Calculated properties

1. Mg-Nd-Mn-Co compound MgNd₆MnCo (Immm): GGA-PBE volume per atom 28.6 Å³ per atom
2. Ca₂AgAuP₂ (calcium silver gold phosphide) (P6̄m2): PET-OMat-S (machine-learned potential) volume per atom 21.2 Å³ per atom
3. TaSbO₅ (Amm2): GGA-PBE volume per atom 14.4 Å³ per atom
4. Al2Se3 (Cc): GGA-PBEsol volume per atom 24.5 Å³ per atom [observed: volume = 24.63 Å³/atom (diffraction)]
5. YLuSi2O7 (C2), +0.8% biaxial strain in the (001) plane: GGA-PBE volume per atom 13.2 Å³ per atom
6. nordenskiöldine (CaB₂SnO₆): SevenNet-l3i5 (machine-learned potential) volume per atom 11.4 Å³ per atom [observed: volume = 10.96 Å³/atom (diffraction)]
7. WC-type VN: r2SCAN+rVV10 volume per atom 8.5 Å³ per atom [observed: VN (Fm-3m): volume = 8.77 Å³/atom (diffraction)]
8. Al₄Sb₃P (P4̄3m), P-43m order: SevenNet-0 (machine-learned potential) volume per atom 27.4 Å³ per atom
9. rock-salt PbSe, -0.8% biaxial strain in the (110) plane: GGA-PBEsol volume per atom 28.1 Å³ per atom [observed: unstrained PbSe (Fm-3m): volume = 28.67 Å³/atom (298 K, diffraction)]
10. WSSe (P3m1): MACE-MPA-0+D3(BJ) (machine-learned potential) volume per atom 19.2 Å³ per atom
11. Cs2SnI6 (Fm-3m): MACE-MPA-0 (machine-learned potential) volume per atom 48.2 Å³ per atom [observed: volume = 43.67 Å³/atom (293 K, diffraction)]
12. Ge₂Bi₂Te₅ (R3m): rev-vdW-DF2 volume per atom 31.8 Å³ per atom
13. cubic LaCoO₃: GGA-PBEsol volume per atom 10.8 Å³ per atom [observed: volume = 11.15 Å³/atom (diffraction)]
14. Ta₃NbN₄O₄ (Cm): vdW-DF-C09 volume per atom 13.5 Å³ per atom
15. WSn2 (P6222): GGA-PBEsol volume per atom 19.2 Å³ per atom
16. InBNAs (P6̄m2): PET-MAD-S 1.6+D3(BJ) (machine-learned potential) volume per atom 18.9 Å³ per atom
17. Ni-Ag-Cu compound NiAgCu₂ (P4/mmm): GGA-PBE volume per atom 13.1 Å³ per atom
18. Sc₂InAlO₆ (scandium indium aluminum oxide) (R3), R3 order with 100% unlike pairs: DFT-LDA volume per atom 10.8 Å³ per atom
19. perovskite MgGeO₃: DFT-LDA volume per atom 9.0 Å³ per atom [observed: MgGeO3 (C2/c): volume = 10.88 Å³/atom (293 K, diffraction)]
20. GaAlAsSb (R3m), -0.8% biaxial strain in the (0001) plane: PET-OMat-S (machine-learned potential) volume per atom 26.7 Å³ per atom
21. Ru-Cu-Al compound Ru₃Cu₃Al₂ (R3̄m): GGA-PBEsol volume per atom 12.7 Å³ per atom
22. delta′-Ti₂N (I4₁/amd), -2.4% biaxial strain in the (001) plane: GFN1-xTB (tight binding) volume per atom 12.0 Å³ per atom [observed: unstrained Ti2N (I41/amd): volume = 12.58 Å³/atom (diffraction)]
23. Cs₂MoCl₆ (cesium molybdenum chloride) (Fm3̄m): MACE-MPA-0 (machine-learned potential) volume per atom 34.8 Å³ per atom [observed: volume = 29.58 Å³/atom (293 K, diffraction)]
24. As₂Sb₂Se₃Te₃ (Cm): rev-vdW-DF2 volume per atom 28.4 Å³ per atom